CsBrF2 (C2/m) was studied in r2SCAN+rVV10, where its compression modulus equals 22 GPa. CaMgF4 (Cmc2_1) was studied in r²SCAN, where its compression modulus equals 77 GPa. Mo2NiB2 (Immm) was studied in r²SCAN, where its compression modulus equals 315 GPa. Within r2SCAN+rVV10, PdZrSe2S2 (R-3m) (no spin) is found to have a compression modulus of 38 GPa. Within r²SCAN, SrH2 (Fm-3m) is found to have a compression modulus of 37 GPa. In the lab, SrH2 (P63/mmc) shows a bulk modulus of 42.4 GPa (extrapolated to zero pressure from above about 7 GPa, at room temperature, by x-ray diffraction under compression, on a powder). CsSrI3 (R-3) was studied in r2SCAN+rVV10, where its compression modulus equals 8 GPa. Nd2Hf2O7 (Fd-3m) was studied in r²SCAN, where its compression modulus equals 181 GPa. SiB3N3H4 (C2) was studied in r2SCAN+rVV10, where its compression modulus equals 66 GPa. Within GGA-PBEsol, MgRh4Al3 (P4/mmm) is found to have a compression modulus of 183 GPa. Within r²SCAN, CuReN2 (P6_3/mmc) is found to have a compression modulus of 273 GPa. LiF (Fm-3m) was studied in r²SCAN, where its compression modulus equals 78 GPa. In experiments on LiF (Fm-3m), the bulk modulus is 67.1 GPa. Sn5SiO4(PO4)2 (Cc) was studied in r2SCAN+rVV10, where its compression modulus equals 20 GPa.